DFT results

Q: What does DFT (PBEsol) give for NbGa3 (I4/mmm)?
A: The V/N is 16 Å3/atom.
Measurements on it find a volume of 15.65 Å³/atom (293 K, diffraction).

Q: What does PBE+D3(BJ) give for trigonal ordered AlAs0.5Sb0.5 (P3m1)?
A: The V/N is 26 Å3/atom.

Q: What does PBEsol+D3(BJ) give for trigonal MgHgZn2O4 (P3m1)?
A: The V/N is 13 Å3/atom.

Task: estimate the DFT (PBE) result for K6TaNbSe16 (C2).
Answer: V/N 32 Å3/atom

Task: estimate the PET-OMat-S (machine-learned potential) result for monoclinic SrPbHfTiO6 (Pm) (under an applied pressure of 6 GPa).
Answer: V/N 13 Å3/atom

Task: estimate the RPBE+D3 result for rhombohedral B6Sb (R-3m).
Answer: V/N 10 Å3/atom

Task: estimate the PBE+D3(BJ) result for trigonal W2MoS4Se2 (P3m1).
Answer: V/N 18 Å3/atom

Q: What does r2SCAN+rVV10 give for hexagonal AgCuAl2 (P-6m2) (biaxially strained by +3% in the (10-10) plane)?
A: The V/N is 15 Å3/atom.

Task: estimate the r2SCAN meta-GGA result for rhombohedral FePdSi4 (R-3m) (biaxially strained by -2.25% in the (0001) plane).
Answer: V/N 14 Å3/atom

Task: estimate the DFT (PBEsol) result for orthorhombic Pb5SSe2Te2 (Imm2).
Answer: V/N 30 Å3/atom

Q: What does DFT (PBE) give for orthorhombic K2OsCl4Br2 (Imm2) (under an applied pressure of 1 GPa)?
A: The V/N is 28 Å3/atom.

Task: estimate the SevenNet-l3i5 (machine-learned potential) result for ZrTiO4 (Pc).
Answer: V/N 11 Å3/atom

Task: estimate the DFT (PBE) result for tetragonal Li2MnCoP2 (P-4m2) (biaxially strained by +1% in the (001) plane).
Answer: V/N 14 Å3/atom

Q: What does PBE+D3(BJ) give for trigonal Mo3ReS5Se3 (P3m1) (biaxially strained by +1.6% in the (0001) plane)?
A: The V/N is 19 Å3/atom.

Task: estimate the MACE-MPA-0 (machine-learned potential) result for orthorhombic ordered Hf0.75Zr0.25O2 (Pmm2).
Answer: V/N 11 Å3/atom

Q: What does PET-OMat-S+D3(BJ) (machine-learned potential) give for TiSiC2 (R3m) (+0.75% biaxial strain in the (0001) plane)?
A: The V/N is 12 Å3/atom.

Task: estimate the MACE-MPA-0+D3(BJ) (machine-learned potential) result for orthorhombic cadmium chloride (Ibam).
Answer: V/N 28 Å3/atom
Experimentally, CdCl2 (R-3m) has a volume of 24.94 Å³/atom (diffraction).

Q: What does PET-MAD-S 1.6 (machine-learned potential) give for rhombohedral Ba2SrWO6 (R-3)?
A: The V/N is 16 Å3/atom.

Task: estimate the PET-MAD-S 1.6 (machine-learned potential) result for hexagonal trititanium aluminide (P63/mmc).
Answer: V/N 17 Å3/atom
As measured, it has a volume of 16.72 Å³/atom (300 K, diffraction).

Q: What does DFT (PBE) give for half-Heusler LuPtBi (remark: doubtful)?
A: The V/N is 25 Å3/atom.

Task: estimate the PET-OMAD-S (machine-learned potential) result for YAgOSe (R3m) (at 16 GPa).
Answer: V/N 16 Å3/atom

Task: estimate the PBE+D3(BJ) result for rhombohedral SnBi2P2I2 (R3m) (under an applied pressure of 6 GPa).
Answer: V/N 25 Å3/atom

Task: estimate the DFT (PBE) result for tetragonal SrYGaO4 (I4mm).
Answer: V/N 13 Å3/atom

Task: estimate the DFT (PBE) result for trigonal Ti2HfCN2 (P3m1) (biaxially strained by -1% in the (0001) plane).
Answer: V/N 10 Å3/atom

Task: estimate the LAK result for BaSrPt10 (P6/mmm).
Answer: V/N 20 Å3/atom

Task: estimate the vdW-DF2 result for kochkarite (PbBi4Te7) (P-3m1) (under an applied pressure of 4 GPa).
Answer: V/N 36 Å3/atom

Task: estimate the PET-MAD-S 1.6 (machine-learned potential) result for triclinic In2Ga3AsN4 (P1) (uniaxial strain ε = +0.8% along [001]).
Answer: V/N 15 Å3/atom

Q: What does DFT (PBE) give for Y2Sc3AlN6 (C2/m) (at 5 GPa)?
A: The V/N is 12 Å3/atom.

Q: What does DFT (PBEsol) give for cubic ZrCo2 (Fd-3m) (biaxially strained by +1.5% in the (001) plane)?
A: The V/N is 13 Å3/atom.
As measured, unstrained ZrCo2 (Fd-3m) has a volume of 13.89 Å³/atom (diffraction).

Q: What does rigid-ion Morse (force field) give for rhombohedral Zn2SnGeO6 (R3) (biaxially strained by +2.25% in the (0001) plane)?
A: The V/N is 11 Å3/atom.

Task: estimate the SevenNet-0 (machine-learned potential) result for Sr2SbF (P4/mmm).
Answer: V/N 30 Å3/atom

Task: estimate the PET-MAD-S 1.6 (machine-learned potential) result for rhombohedral Hf3Si3N8 (R3).
Answer: V/N 12 Å3/atom